Computed values

Calculations on Ge₃Si (#115) with PBE yield a cell volume per atom of 22.8 Å³ per atom.

With PBE, we obtain for the (010) surface of BaSb2 (C2/m) (7.7 Å film) a ⟨d_NN⟩ of 3.132 Å, a separation of the film's two opposite outermost atomic planes of 5.024 Å and a separation of the closest pair of atoms of 2.862 Å.

Calculations on a (001)-oriented surface of magnesium zinc oxide Mg₂ZnO₃ (#71) (t_film = 13.6 Å) with HSE06 yield a calculated minimum direct band gap of 2.847 eV.

With LDA+U, we obtain for FeSTe (100) (#31) (t_film = 7.2 Å) (remark: doubtful) an E_vac − E_CBM of 5.15 eV.

With PBEsol, we obtain for PaS2 (Fm-3m) an ω_max(Γ) of the simulation cell of 309.0 cm-1 and a largest atomic spin magnetic moment of 0.749 Bohr magnetons.

Calculations on VTaSe4 (Cmmm) with PET-OMat-S (machine-learned potential) yield a ΔE_f of -0.59 eV per atom.

With LDA, we obtain for CoSe (P63/mmc) (remark: doubtful) a mean Fermi velocity ⟨v_F⟩ of 3.276 10⁵ m/s.

Calculations on a (100) slab of tungsten molybdenum silicide WMoSi₄ (thickness ≈ 8 Å, indexed as {001} in the underlying tetragonal cell, As substituted for the outermost Si) with PBE yield a workfunction of 4.72 eV.

With LDA, we obtain for the (101) surface of Cu2Al3 (I4/mmm) (8.2 Å film) (remark: doubtful: it includes the strain energy of another functional's geometry) a surface formation energy of 1.38 J/m^2.

With PBE, we obtain for a neutral vacancy on the Si sublattice (VSi) in A15 Nb₃Si (32 atoms per supercell) a DOS near E_F (about ±0.4 eV) of 1.108 states/eV per atom.

With r2SCAN, we obtain for a neutral interstitial B atom (Bᵢ) in intermetallic Ni₂In₃ (#164) (30-atom simulation cell, In-rich chemical potentials) an energy of formation of 2.63 eV.

With SevenNet-0 (machine-learned potential), we obtain for wurtzite GeSi (#186) a cell volume per atom of 22.1 Å³ per atom.

With PBEsol, we obtain for a (0001) slab of Ru (roughly 9 Å in thickness, outermost Ru sites occupied by Pt) a workfunction of 5.69 eV.

With PBEsol, we obtain for the lithium bismuth niobium oxide Li₂BiNbO₆ (#12) a mean Bi–neighbor distance (6 nearest neighbors) of 2.110 Å.

Calculations on zinc-blende GeSn (110) (H-terminated 8.8 Å slab) with PBEsol yield an E_vac − E_CBM of 3.94 eV.

With PBEsol, we obtain for the (100) surface of La2Rh2Cd (P4/mbm) (11.4 Å film) a surface formation energy of 1.09 J/m^2.

With PBE+D3(BJ), we obtain for a neutral Te-on-In antisite (next to 1 In, 2 Se and 1 Te) in In2Ga2S2TeSe (P31m) (24-atom cell, from the pure elements) an energy of formation of 1.99 eV.

Calculations on the zirconium nitride ZrN (#194) (at a (0001) biaxial strain of +1.5%) with rSCAN yield a DOS near E_F (about ±0.4 eV) of 0.242 states/eV per atom.

With PBE, we obtain for WAs2 (C2/m) a separation of the closest pair of atoms of 2.470 Å.

With SevenNet-l3i5+D3(BJ) (machine-learned potential), we obtain for Mg₅S₄Te (100) (#119) (t_film = 4.1 Å) a surface formation energy of 0.56 J/m^2.

With PBEsol, we obtain for AsIn₂P (110) (#122) (t_film = 8.4 Å) a ⟨d_NN⟩ of 2.548 Å, a separation of the film's two opposite outermost atomic planes of 6.929 Å and a separation of the closest pair of atoms of 2.514 Å.

With LDA, we obtain for the (100) surface of TiNbO4 (Cmmm) (9.9 Å film) a workfunction of 4.97 eV.

With PBEsol, we obtain for Cu substituting for Fe (CuFe) in skutterudite FeSb₃ (1-in-8 replacement) a largest atomic spin magnetic moment of 0.874 Bohr magnetons.

With PBE, we obtain for As₂CrCsTe₇ (#5) (remark: doubtful: the gap is so narrow that the bands may be inverted) a conduction-band effective mass of 0.27 m_e.

Calculations on cubic AlSb with RPBE yield a cell volume per atom of 30.7 Å³ per atom. When it is measured, the volume is 28.86 Å³/atom (diffraction).

With PET-MAD-S 1.6 (machine-learned potential), we obtain for ThAs (Pm-3m) a B_0 of 84 GPa. Experimentally, ThAs (Fm-3m) has a bulk modulus of 118 GPa (high-pressure X-ray diffraction).

Calculations on B1 LaTe with PBE+D3(BJ) yield a cell volume per atom of 32.8 Å³ per atom. Experimentally, it has a volume of 33.22 Å³/atom (diffraction).

Calculations on H₄LiN₂Na (#43) with PBEsol+D3(BJ) yield an orientationally averaged effective hole mass (harmonic average) of 1.160 m_e.

Calculations on the hafnium cobalt germanide Hf₄Co₇Ge₆ (#229) with r2SCAN yield a DOS near E_F (about ±0.4 eV) of 0.395 states/eV per atom.

With PBE, we obtain for intermetallic Cu₃Al₅ (#25) a lattice constant a of 3.804 Å, a b lattice parameter of 5.636 Å and a lattice parameter c of 5.392 Å.

With r2SCAN, we obtain for defect chalcopyrite Ga₂Se₄Zn (#82) a conduction-band effective mass of 0.17 m_e.

With PBEsol, we obtain for Nb substituting for Ti (NbTi) in tantalum titanium molybdenum carbide Ta₂TiMoC₂ (#156) (1-in-4 replacement) a substitutional energy of 0.11 eV.